- rhombohedral Zr2CO [R-3m, No. 166], -1% axial strain in the [0001] direction: DFT-PBEsol ρ_ab (phonon-limited, 300 K) 11.88 uOhm cm, c-axis resistivity due to electron-phonon scattering at room temperature 30.81 uOhm cm, electron-phonon mass enhancement parameter λ 0.463, electron mean free path (EMFP) at room temperature 7.838 nm
- Pd3MgCu2 [P-3m1]: DFT-r2SCAN ρ_ab (phonon-limited, 300 K) 3.238 uOhm cm, c-axis resistivity due to electron-phonon scattering at room temperature 3.856 uOhm cm, electron-phonon mass enhancement parameter λ 0.137, electron mean free path (EMFP) at room temperature 27.99 nm
- tetragonal NbSiAs [P4/nmm, No. 129]: DFT-PBEsol (remark: doubtful) ρ_ab (phonon-limited, 300 K) 36.21 uOhm cm, c-axis resistivity due to electron-phonon scattering at room temperature 47.24 uOhm cm, electron-phonon mass enhancement parameter λ 0.174, electron mean free path (EMFP) at room temperature 13.33 nm; vs observed: resistivity 410 μΩ cm (300 K)
- tetragonal SrAgPt2Sn [I-4m2, No. 119]: DFT-r2SCAN ρ_ab (phonon-limited, 300 K) 17.91 uOhm cm, c-axis resistivity due to electron-phonon scattering at room temperature 18.69 uOhm cm, electron-phonon mass enhancement parameter λ 0.419, electron mean free path (EMFP) at room temperature 8.366 nm
- tetragonal CaYSe2 [P4/mmm, No. 123]: DFT-r2SCAN ρ_ab (phonon-limited, 300 K) 26.58 uOhm cm, c-axis resistivity due to electron-phonon scattering at room temperature 19.97 uOhm cm, electron-phonon mass enhancement parameter λ 0.373, electron mean free path (EMFP) at room temperature 8.603 nm
- tetragonal MgCd [P4/mmm, No. 123], at the lattice parameters of PdCd: DFT-r2SCAN ρ_ab (phonon-limited, 300 K) 3.540 uOhm cm, c-axis resistivity due to electron-phonon scattering at room temperature 3.373 uOhm cm, electron-phonon mass enhancement parameter λ 0.224, electron mean free path (EMFP) at room temperature 27.73 nm
- Pd5Zn2Cu [I4/mmm]: DFT-r2SCAN ρ_ab (phonon-limited, 300 K) 8.593 uOhm cm, c-axis resistivity due to electron-phonon scattering at room temperature 8.514 uOhm cm, electron-phonon mass enhancement parameter λ 0.152, electron mean free path (EMFP) at room temperature 20.31 nm
- tetragonal In2Pd3Zn [P4/mmm, No. 123]: DFT-r2SCAN ρ_ab (phonon-limited, 300 K) 10.32 uOhm cm, c-axis resistivity due to electron-phonon scattering at room temperature 11.15 uOhm cm, electron-phonon mass enhancement parameter λ 0.459, electron mean free path (EMFP) at room temperature 11.16 nm